* Be3Te4Zn (#215): r²SCAN+rVV10 theoretical density 5.24 g/cm³, formation energy with respect to competing phases 16 meV atom⁻¹, cohesion energy 3.37 eV atom⁻¹
* B2C2Y (#127): PBEsol G 132 GPa, Young's modulus of elasticity 321 GPa; vs observed: shear modulus = 87 GPa (polycrystal), Young's modulus = 207 GPa (polycrystal)
* Ruddlesden–Popper O7Sr3Ti2: r²SCAN volume per atom 12.9 Å^3/atom; vs observed: volume = 12.92 Å³/atom (diffraction)
* Cd2Ta2O7 (cadmium pyrotantalate) (#227): evGW0 from r²SCAN lowest direct quasiparticle bandgap at the evGW₀ level 4.41 eV